formula & symmetry & system & functional & mean atomic volume [A^3/atom] & observed \\
\hline
HgCd3S2Se2 & P3m1 & +1% biaxial strain parallel to (0001) & DFT (r2SCAN) & 27.6 & - \\
L12 Cu3Au & Pm-3m & - & DFT (LDA) & 12.5 & volume 13.08 Å³/atom (diffraction) \\
Zn3SeTe2 & P3m1 & - & Stillinger-Weber (force field) & 26.4 & - \\
BaMnSb2 & I4/mmm & -1% biaxial strain parallel to (001) & PET-OMat-S (machine-learned potential) & 30.2 & unstrained BaMnSb2 (I4/mmm): volume 31.22 Å³/atom (diffraction) \\